DFT results

Calculations on Se2 Sn1 Sr1 (space group #8) with DFT-r2SCAN yield a volume of 30.0 Å³ per atom.

With MS2, we obtain for Al1 Cu2 (space group #225) a volume of 14.8 Å³ per atom.

Calculations on Cd3 Se2 Te1 (space group #156) (biaxially strained by +3% in the (0001) plane) with PBE0 yield a volume of 32.1 Å³ per atom.

With SCAN+rVV10, we obtain for S3 Si2 (space group #166) a volume of 17.5 Å³ per atom.

Calculations on Cu1 Si1 Y1 (space group #129) with BEEF-vdW yield a volume of 18.5 Å³ per atom. Experiment gives Cu1 Si1 Y1 (P63/mmc) a volume of 18.49 Å³/atom (diffraction).

Calculations on As1 F1 O1 (space group #33) (ε_[001] = +3%, uniaxial) with rVV10 (remark: doubtful: it relaxed to a cell whose proportions differ from the given one's by over 8%) yield a volume of 16.6 Å³ per atom.

Calculations on Al3 As1 In2 P4 (space group #44) with PET-OMat-S+D3(BJ) (machine-learned potential) yield a volume of 22.6 Å³ per atom.

With PET-OMAD-S+D3(BJ) (machine-learned potential), we obtain for Cl3 Cs2 Tl1 (space group #71) (biaxially strained by -0.75% in the (001) plane) a volume of 35.4 Å³ per atom.

With PET-OMAD-S (machine-learned potential), we obtain for As1 Au1 Si1 (space group #160) (ε_[11-20] = +3%, uniaxial) a volume of 22.6 Å³ per atom.

With revTPSS, we obtain for Cr2N (space group P63/mmc) a volume of 9.1 Å³ per atom. Measurements on Cr2N (P-31m) find a volume of 9.97 Å³/atom (diffraction).

Calculations on B4 Ti1 V1 (space group #191) (superlattice with a 2 + 2 repeat) with DFT-PBEsol yield a volume of 8.0 Å³ per atom.

With PET-OMAD-S (machine-learned potential), we obtain for Pt3 Ru1 (space group #123) a volume of 14.6 Å³ per atom.

With DFT (LDA), we obtain for Ga3 In1 Se1 Te3 (space group #156) (biaxially strained by -0.75% in the (0001) plane) a volume of 28.4 Å³ per atom.

With DFT (LDA), we obtain for alpha-elemental bismuth a volume of 33.5 Å³ per atom. Experiment gives it a volume of 35.07 Å³/atom (78 K, diffraction).

With DFT-PBEsol, we obtain for Be1 Mg3 S2 Se2 (space group #160) a volume of 22.1 Å³ per atom.

Calculations on Ca1 Mg1 Pd2 Zn1 (space group #119) with DFT-r2SCAN yield a volume of 19.5 Å³ per atom.

Calculations on Mo1 Ni1 (space group #51) with PET-OMAD-S (machine-learned potential) yield a volume of 12.7 Å³ per atom.

With DFT-r2SCAN, we obtain for Al2 Be2 N1 P5 Si2 (space group #1) (ε_[100] = -1.2%, uniaxial) a volume of 15.9 Å³ per atom.

Calculations on GaAl3N3As (space group P3m1) with PET-OMAD-S (machine-learned potential) yield a volume of 13.1 Å³ per atom.

With DFT-r2SCAN, we obtain for CaTaGe (space group P4/nmm) a volume of 21.9 Å³ per atom.

With optB88-vdW, we obtain for Ag2 Pt3 (space group #12) a volume of 16.4 Å³ per atom.

Calculations on Al4 Co1 Cu1 Ir2 (space group #21) with DFT-HSE06 yield a volume of 13.4 Å³ per atom.

Calculations on K2NaInI4 (space group P2/m) (+1.5% uniaxial strain along [010]) with DFT (LDA) yield a volume of 37.8 Å³ per atom.

Calculations on S2 Se1 Te2 Zn5 (space group #8) (biaxially strained by +1% in the (001) plane) with SevenNet-0 (machine-learned potential) yield a volume of 24.6 Å³ per atom.

With HSE06+D3, we obtain for Bi2 Br1 I1 Se2 (space group #6) a volume of 34.7 Å³ per atom.

Calculations on Ba3ZnCdSb4 (space group Cm) with PET-OMat-S (machine-learned potential) yield a volume of 35.3 Å³ per atom.

With PET-OMat-S+D3(BJ) (machine-learned potential), we obtain for S1 Se1 W1 (space group #160) (at p = 4 GPa) a volume of 17.6 Å³ per atom.

Calculations on C2 Si1 Ti1 (space group #160) (biaxially strained by +2% in the (0001) plane) with SevenNet-l3i5 (machine-learned potential) yield a volume of 12.0 Å³ per atom.

With DFT-PBEsol, we obtain for InAlP2 (space group P-4m2) (+2% biaxial strain in the (001) plane) a volume of 23.1 Å³ per atom.

With r2SCAN-L, we obtain for ordered Hf0.25Zr0.75P (space group #221) a volume of 18.3 Å³ per atom.

Calculations on silver orthothiophosphate (space group #31) (biaxially strained by +1.5% in the (001) plane) with DFT (LDA) yield a volume of 20.1 Å³ per atom. Experimentally, unstrained Ag3PS4 (Pmn21) has a volume of 21.32 Å³/atom (diffraction).

With DFT-r2SCAN, we obtain for Ni2 W1 (space group #71) (biaxially strained by +2% in the (001) plane) a volume of 12.4 Å³ per atom.